First-principles data

galena (PbS) (Fm-3m, cubic), under biaxial strain of +0.5% in the (001) plane by PET-OMat-S (machine-learned potential) → wavenumber of the lowest-lying optical phonon at the Brillouin zone centre (negative if imaginary) 23.39 1/cm
hexagonal-diamond Ge (P63/mmc, hexagonal), uniaxially strained by +0.5% along [11-20] by revPBE → cell volume per atom 24.7 Å3/atom [measured: unstrained Ge (Fd-3m): volume 22.64 Å³/atom (298 K, diffraction)]
CsNiCl3 (P63/mmc, hexagonal), uniaxially strained by +2.4% along [0001] by vdW-DF-cx → maximum local spin moment 1.427 Bohr magnetons, ΔE vs. the undeformed cell 2.584 meV per atom, σ (uniaxial, tension positive) 1.357 GPa [measured: unstrained CsNiCl3 (hexagonal, P63/mmc): ordered moment 1 μB (for Ni, 1.6 K)]
TiSiC2 (R3m, rhombohedral), uniaxially strained by -0.8% along [0001] by PET-OMAD-S (machine-learned potential) → cell volume per atom 11.6 Å3/atom
ordered Ge0.75Sn0.25 (P-6m2, hexagonal) by DFT (r2SCAN) → heat of formation 0.07 eV per atom
PtSO (R3m, rhombohedral) by PBE+D3(BJ) → static k value 13.0
layered perovskite Sr2MoO4 (I4/mmm), +3% biaxial strain in the (001) plane by DFT (PBEsol) → cell volume per atom 14.3 Å3/atom
half-Heusler LiMgP (F-43m, cubic) by DFT (LDA) → theoretical energy gap 1.39 eV [measured: band gap 2.43 eV (optical)]
Mn3AlC (Pm-3m, cubic), 10 GPa by RPBE → electronic density of states near the Fermi level (within about 0.2 eV) 0.735 states/eV per atom, spin polarization P close to the Fermi level -41.84 %, maximum local spin moment 1.338 Bohr magnetons [measured: Mn3AlC (perovskite type, Pm-3m) at ambient pressure: ordered moment 1.25 μB (for Mn)]
SiTeO4 (Cmmm, orthorhombic) by DFT (PBEsol) (remark: doubtful: the gap is so narrow that the bands may be inverted) → conduction-band effective mass 0.96 m₀
RbNiF4 (Pmmn, orthorhombic) by PBE+U → maximum local spin moment 2.300 Bohr magnetons
ordered CuIn0.5Ga0.5Te2 (I-4, tetragonal), uniaxially strained by -1.5% along [001] by DFT (PBEsol) (remark: doubtful: the gap is so narrow that the bands may be inverted) → reciprocal of the direction-averaged inverse hole effective mass 0.078 m₀
In5P4As (Imm2) by DFT (PBE) (remark: without LO-TO splitting) → highest phonon wavenumber at q = 0 (without LO–TO splitting) 318 1/cm
CaPbTi2O6 (Pmm2, orthorhombic), uniaxially strained by -2.25% along [010] by CHGNet 0.3.0 (machine-learned potential) → cell volume per atom 13.6 Å3/atom
GeSi2 (Cm, monoclinic), 2 GPa by DFT (PBE) → theoretical energy gap 0.39 eV
Sr2HfPbO6 (P4/m, tetragonal) by DFT (LDA) → theoretical minimum direct energy gap 1.524 eV
ordered W0.5Mo0.5O3 (P21, monoclinic), uniaxially strained by +2.25% along [100] by HSE06@PBE (remark: doubtful: the cells may differ in a second way, such as a distortion that only some of them made, so their differences needn't come from the stated change) → theoretical minimum direct energy gap 3.022 eV
ordered PbTi0.5Hf0.5O3 (P4/mmm, tetragonal) by DFT (PBEsol) → cell volume per atom 13.1 Å3/atom
Cs2PbO3 (Cmc21), +1% uniaxial strain along [001] by DFT (PBE) → cell parameter a 11.60 angstrom, unit-cell parameter b 7.864 angstrom, cell parameter along the c axis 6.247 angstrom, mass per unit volume 6.074 g/cm^3, mean nearest-neighbour (NN) spacing 2.435 angstrom, shortest O–neighbor distance in the first coordination shell 2.060 angstrom [measured: Cs2PbO3 (Cmc21): a = 11.32, b = 7.84, c = 6.05 Å (on the paper's own axes)]
NbMoN2 (P-6m2, hexagonal) by DFT (r2SCAN) → cell volume per atom 10.4 Å3/atom
Mg2HfGeO6 (R3) by mBJ → theoretical energy gap 5.68 eV
RuAsI (P-6m2, hexagonal) by PET-OMat-S (machine-learned potential) (remark: doubtful: it includes the strain energy of another functional's geometry) → heat of formation 0.26 eV per atom
LaScAl2O6 (Imm2, orthorhombic) by DFT (PBE) → wavenumber of the lowest-lying optical phonon at the Brillouin zone centre (negative if imaginary) -114.1 1/cm, ε_∞ (isotropic average) 4.582, isotropically averaged refractive index n(λ → ∞) 2.141
monoclinic HfO2 (P21/c, monoclinic), uniaxially strained by -1% along [001] by DFT (PBEsol) → conduction-band effective mass 1.23 m₀
MoSSe, 2D sheet, biaxial strain ε_∥ = -1% by DFT (LDA) → theoretical minimum direct energy gap 1.580 eV
ZnTe by DFT (PBE) → cell volume per atom 29.3 Å3/atom [measured: volume 28.08 Å³/atom (diffraction)]
B2 RuAl by DFT (PBE) → electronic density of states near the Fermi level (within about 0.2 eV) 0.805 states/eV per atom, average Fermi velocity 5.485 10⁵ m/s, orientationally averaged unscreened plasma frequency 7.684 eV, ρ_0λ averaged over transport directions 5.623 10⁻¹⁶ Ω m²
AlB3N4 (Imm2, orthorhombic), 6 GPa by PBE+D4 → theoretical energy gap 1.68 eV
MgSn5O6 (Cm), +1.6% uniaxial strain along [010] by DFT (PBE) → longest Sn bond length in the first coordination shell 2.292 angstrom, mean transverse strain ε_trans -0.196 %
inverse perovskite Sc3AlN, using the Sc3InN cell parameters by DFT (PBEsol) → polycrystalline Poisson's ratio ν (Hill average) 0.176, polycrystalline longitudinal elastic wave velocity v_l 8.004 km/s, isotropic aggregate V_S 5.018 km/s, Debye temperature Θ_D from the average sound velocity 636.5 K
Zr3Si2O10 (C2/m, monoclinic) by MACE-MPA-0 (machine-learned potential) → cell volume per atom 12.2 Å3/atom
AgCu2Sn (P-6m2) by PET-OMat-S (machine-learned potential) → bulk modulus B_0 86 GPa